Computed values

| compound | space group | case | method | remark | result | measured |
|---|---|---|---|---|---|---|
| BaSr2Bi2O6 | No. 139 | - | r2SCAN+D3(BJ)-ATM | - | CBM effective mass 0.58 m0 | - |
| CaAg2Sn2 | No. 139 | - | PET-OMat-S (machine-learned potential) | - | bulk elastic modulus 48 GPa | - |
| Co3Ga | No. 221 | - | r2SCAN meta-GGA | - | density of states within about 0.2 eV of the Fermi energy 1.116 states/eV per atom; avg. Fermi velocity vF 2.542 10⁵ m/s; spin polarization near the Fermi level -68.27 %; maximum site-projected spin moment 1.640 Bohr magnetons | - |
| Ti4CoHg3 | P4/mmm | - | r2SCAN+rVV10 | - | density of states within about 0.2 eV of the Fermi energy 0.589 states/eV per atom; spin polarization near the Fermi level 26.29 %; maximum site-projected spin moment 1.583 Bohr magnetons | - |
| GaNbO4 | No. 12 | +1.5% uniaxial strain along [100], other dimensions held | HSE06 hybrid DFT | - | calculated smallest valence-to-conduction band gap at the same k-point 5.510 eV; E_strained − E_unstrained 2.063 meV per atom; uniaxial stress (tension positive) 3.766 GPa | - |
| ZrTiSe3Te | Cm | - | r2SCAN+rVV10 | - | E_form -1.30 eV per atom | - |
| YLuLa2O6 | P-3m1 | - | PBE0-1/3 | - | calculated smallest valence-to-conduction band gap at the same k-point 5.128 eV; median optical transition energy 11.46 eV | - |
| hcp Mn | No. 194 | at 10 GPa, started as hcp | RPA@PBEsol | doubtful: it includes the strain energy of another functional's geometry | enthalpy relative to the P63/mmc phase -2.55 meV per atom | - |
| LaAsSb | No. 129 | - | TM | - | E_form -0.98 eV per atom | - |
| Li2ZnSiS2Te2 | No. 5 | - | PBEsol+D3(BJ) | - | calculated smallest valence-to-conduction band gap at the same k-point 1.788 eV | - |
| Sr4ZnO5 | No. 79 | - | MACE-MPA-0 (machine-learned potential) | - | lowest zone-center optical phonon frequency (negative if imaginary) -99.71 1/cm | - |
| Sc2Hf3Fe | No. 194 | - | SOGGA | - | E_form 0.07 eV per atom | - |
| ZnInGaSe3Te | P1 | - | PBEsol+D3(BJ) | - | direction-averaged hole mass mh (harmonic mean) 0.275 m0 | - |
| PdCuAuIn | Pmmm | at 1.5 GPa | r2SCAN meta-GGA | - | lattice parameter a 3.854 Å; unit-cell parameter b 3.962 Å; lattice parameter c 4.166 Å; volumetric mass density 12.58 g/cc; avg. NN distance rNN 2.763 Å; minimum first-shell distance around Pd 2.763 Å | - |
| HfSi | P63/mmc | - | MS-PBEl | - | volume 23.8 Å^3/atom | HfSi (Pnma): volume = 16.97 Å³/atom (diffraction) |
| Pb3SrTa2S9 | No. 164 | - | MACE-MPA-0 (machine-learned potential) | - | E_form -0.75 eV per atom | - |
| Hf4Pd2AgAu5 | No. 107 | I4mm order with 50% unlike pairs | DFT (PBEsol) | - | E_form -0.68 eV per atom | - |
| PdAu3Ga6 | No. 156 | at 4 GPa | PET-OMAD-S (machine-learned potential) | - | volume 17.4 Å^3/atom | - |
| TiSiC2 | No. 186 | - | DFT (PBEsol) | doubtful | direction-averaged hole mass mh (harmonic mean) 1.550 m0 | - |
| VSnO4 | No. 31 | - | r2SCAN meta-GGA | - | net magnetic moment μ 0.17 μB/atom | - |
| C2I4O2Pt2 | C2/c | at 1 GPa | DD-r2SCANH | - | calculated smallest valence-to-conduction band gap at the same k-point 2.954 eV | - |
| Cs2K2HgSb2 | R-3m | - | HLE16 | - | average electronic part of the relative permittivity 4.118; orientationally averaged refractive index in the long-wavelength limit 2.029 | - |
| WAl12 | No. 204 | - | DFT (PBEsol) | - | lattice parameter a 7.540 Å; volumetric mass density 3.933 g/cc; avg. NN distance rNN 2.717 Å | a = 7.58 Å (WAl12 type), density = 3.869 g/cm³ (X-ray) |
| PdCrSe4 | No. 10 | - | r2SCAN+rVV10 | - | volume 20.3 Å^3/atom | - |